Computed values

## CaFe2O4-type monocalcium gallate
DFT (r2SCAN) results
shear modulus: 103 GPa
Young's modulus: 261 GPa

## LaAsO in P21/m
hybrid DFT (HSE06) results
calculated band gap: 0.00 eV

## ordered Na0.5Li0.5C6 in Pmmm
DFT (r2SCAN) results
calculated band gap: 0.00 eV

## ScCoSb in F-43m
DFT (r2SCAN) results
density: 6.60 g/cm³
energy above competing phases: 129 meV/atom
cohesive energy: 4.38 eV/atom
states at Fermi level: 1.05 per eV per atom

## NaNiO2 in C2/m
r²SCAN+U results
energy of formation: -1.35 eV per atom

## MgNi4H4 in I4/m
DFT-PBEsol results
volume: 7.4 Å³ per atom

## Be2Ge3O8(100) slab in C2/m
DFT (r2SCAN) results
surface energy: 0.61 J/m²

## Al2SiO5 in Imm2
DFT (r2SCAN) results
electronic permittivity by r2SCAN: 2.90

## LuMg2S3 in P-3m1
r²SCAN+rVV10 results
energy of formation: -1.77 eV per atom

## hexagonal GeSb2Te4 in R-3m, temperature: 600, bands: hse06
Boltzmann transport at a constant relaxation time (r²SCAN's bands fitted to HSE06's, with spin-orbit coupling) results
Seebeck coefficient without doping at 600 K: 53 μV/K

## DyHf4Hg5 in Cmmm
DFT (r2SCAN) results
density: 14.18 g/cm³
energy above competing phases: 36 meV/atom
states at Fermi level: 0.59 per eV per atom

## beta′-molybdic oxide, gap: HSE06, wavelength: 238, period: 96, width: 29, height: 144
Meep, on r²SCAN+U with the gap of HSE06 results
wire-grid extinction ratio at 238 nm: 49.5 dB
wire-grid transmittance at 238 nm: 39 %

## ZrOsTe in F-43m
r²SCAN+rVV10 results
shear modulus: 75 GPa
Young's modulus: 195 GPa

## InGeSe in P-3m1, carriers: electrons
PBEsol, with the gap widened to HSE06's results
electronic permittivity with the gap widened to HSE06's: 9.4
static permittivity with the gap widened to HSE06's: 11.3

## Tl2Sn2TeS4 in C2/c
r²SCAN+rVV10 results
calculated least direct gap: 1.70 eV

## GaCrF6 in R-3
r²SCAN+U results
energy of formation: -2.98 eV per atom

## TlMnBr3 in Cmcm
r²SCAN+U+rVV10 results
energy of formation: -1.15 eV per atom

## FeCo3Ni4 in P4/mmm
DFT (r2SCAN) results
largest atomic moment: 3.05 μB
magnetisation: 1.52 T
size of the spin polarisation at Fermi level: 52 %
lead of parallel spins over the best other order: 62 meV per magnetic atom

## CsHgGaS3 in C2/c
hybrid DFT (HSE06) results
calculated band gap: 2.63 eV

## LiMoO2 in P-1, temperature: 300
Boltzmann equation in r²SCAN results
mean lattice thermal conductivity at 300 K by the Boltzmann equation in r2SCAN: 5.38 W/(m K)
lattice thermal conductivity in its worst direction at 300 K by the Boltzmann equation in r2SCAN: 3.06 W/(m K)
ratio of the best direction's lattice thermal conductivity to the worst's at 300 K by the Boltzmann equation in r2SCAN: 2.31
mean width of the phonons, as a share of their frequency, at 300 K by the Boltzmann equation in r2SCAN: 4.57 %
share of the lattice thermal conductivity that is tunnelling between modes at 300 K by the Boltzmann equation in r2SCAN: 11.21 %

## ζ-dimanganese nitride
DFT (r2SCAN) results
energy of formation: -0.46 eV per atom

## stannous sulfide (SnS) in P213, temperature: 300
Boltzmann equation in r²SCAN+rVV10 results
mean lattice thermal conductivity at 300 K by the Boltzmann equation in r2SCAN: 0.99 W/(m K)
lattice thermal conductivity in its worst direction at 300 K by the Boltzmann equation in r2SCAN: 0.99 W/(m K)
ratio of the best direction's lattice thermal conductivity to the worst's at 300 K by the Boltzmann equation in r2SCAN: 1.00
mean width of the phonons, as a share of their frequency, at 300 K by the Boltzmann equation in r2SCAN: 2.53 %
share of the lattice thermal conductivity that is tunnelling between modes at 300 K by the Boltzmann equation in r2SCAN: 16.50 %
experiment: SnS (Pnma): thermal conductivity = 3.03 W/(m K) (single crystal, 298 K, lattice part, before Se alloying)

## Sc2O3 in Pna21, (112) surface
DFT (r2SCAN) results
surface energy: 1.45 J/m²

## CdGe2Te2Br2 in P-3m1
DFT (r2SCAN) results
energy of formation: -0.49 eV per atom

## Co2Al5 in P63/mmc
DFT (r2SCAN) results
volume: 13.5 Å³ per atom
experiment: volume = 13.67 Å³/atom (diffraction)

## NiAg5Al2 in P4/mmm, (001) surface, no spin
DFT (r2SCAN) results
surface energy: 0.95 J/m²

## TiVTc2 in Fm-3m
isotropic Eliashberg theory in PBEsol results
superconducting temperature by isotropic Eliashberg theory: 0.6 K

## Ca2HfSnN4 in R-3m
HSE06 with spin-orbit coupling where it matters, over all directions results
mean electron mass: 0.49 electron masses

## ZnAl2Zr7N11 in Cm, wavelength: 555, thickness: 200
DFT (r2SCAN) results
least plasma energy over polarisations: 0.11 eV
ratio of the second-greatest to the greatest of the three principal plasma energies: 0.96
reflectance at 555 nm: 12 %
plasmonic quality −ε1/ε2 at 555 nm: 0.00
lightness L*: 44
redness a*: 4

## Be3AlTi4N7 in P3m1
DFT-PBEsol results
bulk modulus: 254 GPa

## WAs2Te2 in R3m
r²SCAN+rVV10 results
energy of formation: -0.05 eV per atom

## Hf2MoC2N in P63/mmc
DFT (r2SCAN) results
density: 11.97 g/cm³
cohesive energy: 7.40 eV/atom
states at Fermi level: 0.42 per eV per atom